| compound | symmetry | case | theory | remark | result | experiment |
|---|---|---|---|---|---|---|
| MgZnSeTe | Cc, monoclinic | - | PBEsol | - | ρ_calc 4.514 g/cm3; average nearest-neighbor distance 2.532 Å; cell length a 8.549 Å; b lattice parameter 8.545 Å; lattice constant c 7.296 Å; lattice parameter β (conventional cell) 125.1 deg | - |
| Sc4BiS3 | I4/mmm, tetragonal | +2% strain along the [110] axis, no transverse cell relaxation | PET-OMAD-S (machine-learned potential) | - | E(ε) − E(0) 3.425 meV per atom; uniaxial normal stress (compression negative) 2.766 GPa | - |
| Zn5HgS4Se2 | P3m1, trigonal | - | Stillinger-Weber (force field) | - | isotropic shear modulus μ (Hill approximation) 29.56 GPa; E_VRH 79.09 GPa; elastic stiffness constant C11 119.8 GPa; elastic stiffness constant C12 60.53 GPa; elastic stiffness constant C13 59.57 GPa; elastic stiffness constant C33 133.9 GPa | - |
| Ag5Cu3 | P2/m, monoclinic | (001) biaxial strain, ε_∥ = +1.6%, ε_⊥ = 0 | HISS | - | computed electronic band gap 0.0 eV | - |
| NaBa3Ta2O9 | P-3m1, trigonal | - | r2SCAN | - | formation energy per atom -3.0 eV/atom | - |
| ScKSnS4 | Imma, orthorhombic | - | HSE06 | - | formation energy per atom -1.2 eV/atom | - |
| Mn2CoSi | F-43m | - | PBEsol | - | DOS within ~0.2 eV of E_F 0.772 states/eV per atom; mean magnitude of the group velocity on the Fermi surface 1.364 10⁵ m/s; spin polarization near the Fermi level 97.61 %; largest local magnetic moment (spin contribution) 2.494 Bohr magnetons | - |
| YTeSe2O | P4/nmm, tetragonal | - | r2SCAN | - | ρ_calc 5.816 g/cm3; average nearest-neighbor distance 2.510 Å; cell length a 4.029 Å; lattice constant c 13.73 Å; mean distance d_avg of the 4 nearest atoms from the Y site 2.284 Å | - |
| rock-salt HgSe | - | - | LDA | - | volume per atom 22 Å3/atom | HgSe (F-43m): volume 28.07 Å³/atom (diffraction) |
| huanzalaite (MgWO4) | - | biaxial ε_∥ = +1%, (001) plane | PBEsol | - | conduction-band effective mass 2.07 m_0 | - |
| VPd5Te | P4/mmm, tetragonal | -1.5% [001] uniaxial strain | HSE06 | - | computed electronic band gap 0.0 eV | - |
| CoPd | R-3m, rhombohedral | under 9 GPa | MN15-L | - | computed electronic band gap 0.0 eV | Pd0.5Co0.5 (alloy) at ambient pressure: band gap 0 eV (metallic, no gap) |
| PbTi3O7 | P21/m, monoclinic | -1% [100] uniaxial strain | GFN1-xTB (tight binding) | - | E(ε) − E(0) 0.539 meV per atom; uniaxial normal stress (compression negative) -1.641 GPa | - |
| C2H6Zn | P21/c | at 2 GPa | mTASK | doubtful | direction-averaged hole mass m_h (harmonic mean) 2.180 m_0 | - |
| Sr2Fe3O5 | Cmmm | on the lattice of Sr2Cu3O5 | r2SCAN | - | average nearest-neighbor distance 2.069 Å; mean distance d_avg of the 4 nearest atoms from the Fe site 1.952 Å | - |
| NpC6 | P4/mmm, tetragonal | - | r2SCAN | not the ground state | DOS within ~0.4 eV of E_F 0.364 states/eV per atom; largest local magnetic moment (spin contribution) 3.766 Bohr magnetons | - |
| Ca8Te3SeH8 | C2/m, monoclinic | with the lattice vectors of Sr8Te3SeH8 | HSE06 | - | computed lowest direct band-gap energy E_dir 1.918 eV | - |
| TlCuO2 | P63/mmc, hexagonal | biaxial ε_∥ = -1.5%, (0001) plane | PBEsol | - | volume per atom 15 Å3/atom | - |
| Pt5Se6Te4 | P-3m1 | - | HSE06 | - | computed electronic band gap 0.0 eV | - |
| Ta6CP5 | Amm2 | - | HSE06 | - | DOS within ~0.4 eV of E_F 0.189 states/eV per atom | - |
| HfZrSi4C6 | Cm, monoclinic | - | HSE06 | - | conduction-band effective mass 0.33 m_0 | - |
| RuAg2Cu3 | P3m1, trigonal | - | MACE-MPA-0 (machine-learned potential) | without LO-TO splitting | highest-frequency Γ mode without LO–TO splitting 207 cm^-1 | - |
| Pb3O4 | Pbam | - | r²SCAN+rVV10 | - | volume per atom 16 Å3/atom | Pb3O4 (P42/mbc): volume 18.20 Å³/atom (293 K, diffraction) |
| Ga4BSbAs4 | Imm2, orthorhombic | - | PBEsol | - | volume per atom 22 Å3/atom | - |
| Sc2PAlO6 | R3, rhombohedral | - | SevenNet-l3i5 (machine-learned potential) | - | volume per atom 12 Å3/atom | - |
| BaNi3 | R-3m, rhombohedral | biaxial ε_∥ = -3%, (0001) plane | MACE-MPA-0 (machine-learned potential) | - | E(ε) − E(0) 25.92 meV per atom; average in-plane stress (tensile positive) -7.194 GPa | - |
| C10H2F2O2S2 | C2/c, monoclinic | - | rVV10 | doubtful | direction-averaged hole mass m_h (harmonic mean) 5.653 m_0 | - |
| Ti2NbAl9 | C2/m, monoclinic | biaxial ε_∥ = +3%, (001) plane | PBEsol | - | DOS within ~0.4 eV of E_F 0.356 states/eV per atom; E(ε) − E(0) 20.02 meV per atom; average in-plane stress (tensile positive) 6.663 GPa | - |
| MnAl2TiO6 | R3, rhombohedral | biaxial ε_∥ = +1%, (0001) plane | BLYP+U | not the ground state | computed electronic band gap 2.5 eV | - |
| YPt2B2C | I4/mmm, tetragonal | - | PBEsol | - | softest optical mode frequency at q = 0 (negative if unstable) 64.22 cm^-1 | - |
| CsNaMnCl4Br2 | I-4m2 | - | HSE06 | - | largest local magnetic moment (spin contribution) 3.395 Bohr magnetons | - |
| Zr3Se | Cmcm | +1.5% uniaxial strain along [010] | r2SCAN | - | volume per atom 21 Å3/atom | - |